Computed values

At the DFT (r2SCAN) level, Ga<sub>5</sub>NiCo<sub>4</sub> (space group #83) shows an energy gain ΔE of the spin-spiral (SS) state vs. the lowest collinear state of 0.0 meV per magnetic atom, a spin-spiral rotation angle per unit length of 0 ° per nm and an angle away from parallel or antiparallel alignment for the spiral's nearest rotating spins of 0.00 degrees.
According to DFT (r2SCAN), AlSr<sub>2</sub>S<sub>3</sub> (space group #12) has a heat of formation of -1.93 eV per atom.
According to DFT (r2SCAN), strontium iron tungstate (space group #14) has an average volume per atom of 12.4 A^3/atom. Measurements on it find a volume of 12.57 Å³/atom (diffraction).
At the DFT (r2SCAN) level, the (100) surface of KCo3Os4O12 (space group Im-3) shows a work function φ of 4.76 eV.
At the DFT (r2SCAN) level, Heusler SnNbNi<sub>2</sub> shows a density of 9.40 g/cm3, an energy above the convex hull of competing phases of 88 meV/atom, a cohesive energy (E<sub>coh</sub>) of 4.95 eV per atom and a DOS at E<sub>F</sub> of 0.51 per eV per atom. As measured, SnNbNi2 (Fm-3m) has a density of 9.34 g/cm³ (AlCu2Mn type, powder, X-ray density).
At the DFT (r2SCAN) level, PdAgGa2 (space group P-3m1) shows a calculated E<sub>gap</sub> of 0.00 eV.
According to DFT (r2SCAN), hafnium silicate(110) surface (space group #141) has a surface energy of 1.51 J/m^2.
At the r²SCAN+U level, Fe<sub>2</sub>BiSbO<sub>6</sub> (space group #146) shows a G of 31 GPa and a modulus of elasticity of 82 GPa.
At the DFT (r2SCAN) level, IrSc<sub>2</sub>O<sub>5</sub> (space group #10) shows a maximum on-site magnetic moment of 0.30 μB, a saturation magnetisation μ_0M_s of 0.00 T, a modulus of the electron spin polarization P(E<sub>F</sub>) of 0.00 % and a ferromagnetic stabilization energy relative to the lowest competing magnetic order of -4 meV per magnetic atom.
According to DFT (r2SCAN), Ni<sub>9</sub>N (space group #146) has a density of 8.85 g/cm3, an energy above the convex hull of competing phases of 47 meV/atom, a cohesive energy (E<sub>coh</sub>) of 4.62 eV per atom and a DOS at E<sub>F</sub> of 1.00 per eV per atom.
According to DFT (r2SCAN), rutile VO2 (space group P42/mnm) has a G of 121 GPa and a modulus of elasticity of 312 GPa.
According to DFT (r2SCAN), CuSi<sub>2</sub> (space group #164) has an average volume per atom of 16.4 A^3/atom.